DFT results

When InAl3As2Sb2 (space group R3m) is calculated with GGA-PBEsol, the harmonic average of the effective mass of holes over crystal directions is 0.140 mₑ, the G_Hill is 30.23 GPa, the isotropic Young's modulus in the Voigt–Reuss–Hill (VRH) scheme is 77.17 GPa, the elastic stiffness c11 is 103.0 GPa and the elastic stiffness c12 is 36.90 GPa. We ran WC on CsRbTe (space group F-43m) and found that its lowest Γ-point phonon frequency excluding acoustic modes (imaginary reported as negative) is 64.32 cm-1. We ran sX-LDA on SnGe2STe2 (space group Cm) and found that its computed bandgap is 0.41 eV. When monoclinic Cl2 Cs2 Hf1 I4 (space group C2/m, no. 12) is calculated with r²SCAN, the mean clamped-ion dielectric constant is 3.474 and the static refractive index n(0) averaged over directions is 1.864. When orthorhombic Al1 O4 W1 (space group Cmmm, no. 65) (+2% biaxial strain in (001), no Poisson relaxation) is calculated with r²SCAN+SOC, the N(E) within ~0.2 eV of E_F is 0.183 states/eV per atom. When tetragonal Ir1 Ni1 Ru1 (space group I4mm, no. 107) is calculated with r²SCAN, the phonon-limited basal-plane resistivity at room temperature is 10.10 μΩ·cm, the phonon-limited resistivity along the c axis at room temperature is 14.32 μΩ·cm, the electron-phonon coupling strength λ is 0.457 and the average distance an electron travels between collisions at room temperature is 4.855 nm. When tetragonal Al4 Sc1 Ta2 (space group I4/mmm, no. 139) is calculated with SevenNet-0 (machine-learned potential), the E_f is -0.34 eV/atom. When Mg2TiO4 (space group C2/m) is calculated with SevenNet-0 (machine-learned potential), the mean atomic volume is 11.9 Å³/atom. When monoclinic Ca4 Cl1 F7 (space group Pm, no. 6) is calculated with GGA-PBEsol, the mean clamped-ion dielectric constant is 2.431 and the static refractive index n(0) averaged over directions is 1.559. When monoclinic ordered In0.5Ga0.5As0.25P0.5Sb0.25 (space group P2, no. 3) is calculated with rVV10 (remark: doubtful: it includes the strain energy of another functional's geometry), the enthalpy of mixing ΔH_mix from the Cmm2 end members In2Ga2P3Sb and In2Ga2As3Sb is 3.429 meV/atom. When Rb2Ca2SbBi (space group P4mm) (+3% uniaxial strain along [100], other dimensions held) is calculated with SevenNet-0 (machine-learned potential), the strain energy is 3.310 meV/atom and the uniaxial normal stress (compression negative) is 0.817 GPa. We ran PET-OMat-S (machine-learned potential) on hexagonal Cu1 S1 (space group P63mc, no. 186) (-1.2% (0001) biaxial strain) and found that its lowest Γ-point phonon frequency excluding acoustic modes (imaginary reported as negative) is 26.38 cm-1. We ran GGA-PBEsol on tetragonal Cu2 O4 Sr1 (space group I41/a, no. 88) (remark: doubtful) and found that its harmonic average of the effective mass of holes over crystal directions is 6.597 mₑ. We ran GGA-PBEsol on tetragonal Ba1 Se3 (space group P-421m, no. 113) and found that its mean atomic volume is 26.9 Å³/atom. In experiments on it, the volume is 28.15 Å³/atom (diffraction). When Li2ZnCdIn2Se6 (space group P1) is calculated with GGA-PBEsol (remark: doubtful), the mean clamped-ion dielectric constant is 6.680 and the static refractive index n(0) averaged over directions is 2.585. When trigonal Ga1 In1 N3 Sc1 (space group P3m1, no. 156) (-0.75% [0001] uniaxial strain) is calculated with TM, the strain energy is 0.260 meV/atom and the uniaxial normal stress (compression negative) is -2.481 GPa.